DFT results

formula & symmetry & system & theory & volume [Å³/atom] & observed \\
\hline
rhombohedral Ga4BP5 & R3m, rhombohedral & at 9 GPa & GFN1-xTB (tight binding) & 18.7 & - \\
AuAsSe & P21/m & - & DFT-PBEsol & 20.0 & - \\
hexagonal CaCo3CuB & P6/mmm, hexagonal & - & DFT-PBEsol & 12.2 & - \\
tetragonal Ba2YAgO4 & P4/mmm, tetragonal & at 10 GPa & DFT-HSE06 & 18.2 & - \\
monoclinic Pb6S2SeTe3 & C2/m, monoclinic & - & DFT-r2SCAN & 31.1 & - \\
monoclinic FeBi2F8 & C2/m, monoclinic & +1% biaxial strain in the (001) plane & r²SCAN+rVV10 & 14.4 & - \\
VNi7Ge2 & I4/mmm & at 4 GPa & DFT-PBEsol & 11.9 & - \\
rhombohedral Sr2LaTaO6 & R-3, rhombohedral & - & DFT-PBEsol & 15.0 & - \\
cubic GeC2P4 & Pn-3m, cubic & - & DFT-r2SCAN & 64.8 & - \\
tetragonal Nb5W2 & I4/mmm, tetragonal & - & PET-OMat-S (machine-learned potential) & 17.6 & - \\
monoclinic AgTaO3 & C2/m, monoclinic & at 6 GPa & DFT-PBEsol & 12.3 & AgTaO3 (R3c) at ambient pressure: volume = 12.10 Å³/atom (diffraction) \\
Sb4As2TeS3 & Cm & - & HSE06+D3 & 25.7 & - \\
tetragonal LaPtPb2Si & I4mm, tetragonal & - & PET-OMAD-S (machine-learned potential) & 24.2 & - \\
CrV3 & P4/nmm & - & MS1 & 12.7 & - \\
tetragonal Pd10AlGaAs2 & I4/mmm, tetragonal & - & DFT-PBEsol & 15.1 & - \\
trigonal CoCu & P-3m1, trigonal & at 10 GPa & PET-OMat-S (machine-learned potential) & 10.7 & - \\
orthorhombic Ca2YPt2PdGa3 & Amm2, orthorhombic & at 3 GPa & r²SCAN+SOC & 19.1 & - \\
Cs2NaSbO4 & I-4 & - & B1WC & 21.2 & - \\
K2ZnGeSe4 & P4/nbm & - & DFT-HSE06 & 27.0 & - \\
rhombohedral Cs3RhF6 & R-3, rhombohedral & - & DFT-HSE06 & 21.7 & - \\
rhombohedral Nb3Cr3Ge2 & R32, rhombohedral & - & PET-OMat-S (machine-learned potential) & 14.7 & - \\
La2PtNi3 & R-3m & - & DFT-r2SCAN & 17.3 & - \\
orthorhombic HfZr3Mo2Si4 & Amm2, orthorhombic & +1% biaxial strain in the (001) plane & HSE12 & 17.0 & - \\
rhombohedral Bi2S2Te & R3m, rhombohedral & - & r²SCAN+D3(BJ) & 28.7 & - \\